HSE03 predicts that InZr3 in P6_3/mmc, no. 194 (remark: without LO-TO splitting) has a top zone-centre optical mode of 205 cm-1.
r2SCAN gives Bi2Ti4O11 in C2/m (remark: without LO-TO splitting) a top zone-centre optical mode of 898 cm-1.
r2SCAN gives stannite CdCu2Se4Sn (under biaxial strain of -3.6% in the (100) plane, other dimensions fixed) (remark: without LO-TO splitting) a top zone-centre optical mode of 253 cm-1.
SevenNet-0 (machine-learned potential) predicts that CuAl3As2Se2 in P-4m2 (remark: without LO-TO splitting) has a top zone-centre optical mode of 359 cm-1.
r²SCAN+D3(BJ)-ATM gives Li3NbO4 in I4/mmm, no. 139 (biaxially strained by +0.75% in the (110) plane) (remark: without LO-TO splitting) a top zone-centre optical mode of 698 cm-1.
PBEsol gives Ir3Mg in Cmmm, no. 65 (remark: without LO-TO splitting) a top zone-centre optical mode of 337 cm-1.
PBEsol gives AuCl in I4_1/amd, no. 141 (biaxially strained by -1.5% in the (001) plane) (remark: without LO-TO splitting) a top zone-centre optical mode of 330 cm-1.
r2SCAN gives Al2Ga2N5Sc in R3m, no. 160 (biaxially strained by +1% in the (0001) plane) (remark: without LO-TO splitting) a top zone-centre optical mode of 799 cm-1.
PBEsol predicts that BaAg2GeS4 in I222 (remark: without LO-TO splitting) has a top zone-centre optical mode of 380 cm-1.
PBEsol predicts that GeNbTa in Fmmm, no. 69 (remark: without LO-TO splitting) has a top zone-centre optical mode of 306 cm-1.
HISS predicts that MgLa2SnO6 in R-3 (+0.8% uniaxial strain along [0001]) (remark: without LO-TO splitting) has a top zone-centre optical mode of 720 cm-1. When unstrained MgLa2SnO6 (P21/c) is measured, the highest zone-centre phonon is 668.6 cm⁻¹ (powder, Raman).
HSE06+D3(BJ) predicts that Se2V3 in I4/mmm, no. 139 (constrained to the V3Te2 lattice) (remark: without LO-TO splitting) has a top zone-centre optical mode of 397 cm-1.
PET-OMat-S (machine-learned potential) gives Pd3AgCu2 in P-3m1 (remark: without LO-TO splitting) a top zone-centre optical mode of 233 cm-1.
PBEsol predicts that CaCu2GeS4 in I222, no. 23 (remark: without LO-TO splitting) has a top zone-centre optical mode of 387 cm-1.
PET-OMat-S (machine-learned potential) gives NiAs-type PtSn in P63/mmc (remark: without LO-TO splitting) a top zone-centre optical mode of 180 cm-1.
PET-OMat-S (machine-learned potential) gives MgLuAu2Zn2 in P-3m1 (remark: without LO-TO splitting) a top zone-centre optical mode of 232 cm-1.
PET-OMat-S (machine-learned potential) gives AuNi4Zr in F-43m, no. 216 (remark: without LO-TO splitting) a top zone-centre optical mode of 361 cm-1.
LDA predicts that BiC2O3 in C2/m, no. 12 (remark: doubtful: it relaxed to a cell whose proportions differ from the given one's by over 8%; without LO-TO splitting) has a top zone-centre optical mode of 1834 cm-1.
r2SCAN predicts that Pd7V in I4/mmm, no. 139 (ε_[110] = +2%, uniaxial) (remark: without LO-TO splitting) has a top zone-centre optical mode of 229 cm-1.
PET-OMat-S (machine-learned potential) predicts that beta-SiZr (ε_[010] = +1.2%, uniaxial) (remark: without LO-TO splitting) has a top zone-centre optical mode of 383 cm-1.
r2SCAN predicts that SnSSe in I212121 (remark: without LO-TO splitting) has a top zone-centre optical mode of 337 cm-1.
SevenNet-l3i5 (machine-learned potential) gives Ca2Ni2Zn in Immm, no. 71 (remark: without LO-TO splitting) a top zone-centre optical mode of 215 cm-1.
PET-OMAD-S (machine-learned potential) gives LiMgPtSn in F-43m (remark: without LO-TO splitting) a top zone-centre optical mode of 340 cm-1.
LDA predicts that AsCsSTe in R3m, no. 160 (remark: without LO-TO splitting) has a top zone-centre optical mode of 243 cm-1.
HISS predicts that Na2LiMoF6 in Fm-3m (remark: without LO-TO splitting) has a top zone-centre optical mode of 601 cm-1.
r2SCAN predicts that CsSe4TlY2 in P-6m2, no. 187 (ε_[0001] = -0.5%, uniaxial) (remark: without LO-TO splitting) has a top zone-centre optical mode of 228 cm-1.
LDA gives BiF5N2 in Immm, no. 71 ([010]–[100] shear strain: +3.6%) (remark: doubtful: it relaxed to a cell whose proportions differ from the given one's by over 8%; without LO-TO splitting) a top zone-centre optical mode of 2302 cm-1.
r2SCAN predicts that CGe5Si2 in P3m1, no. 156 (ε_[11-20] = +0.75%, uniaxial) (remark: without LO-TO splitting) has a top zone-centre optical mode of 743 cm-1.
PBEsol predicts that AsLiNaRb in R3m, no. 160 (remark: without LO-TO splitting) has a top zone-centre optical mode of 311 cm-1.
PBEsol predicts that NiSi4Ti in R-3m, no. 166 (remark: without LO-TO splitting) has a top zone-centre optical mode of 418 cm-1.
r2SCAN gives alpha-Zn2V2O7 in C2/c (+1% biaxial strain in the (001) plane) (remark: without LO-TO splitting) a top zone-centre optical mode of 976 cm-1.
PBEsol predicts that Al2ScZr3 in P-4m2, no. 115 (remark: without LO-TO splitting) has a top zone-centre optical mode of 298 cm-1.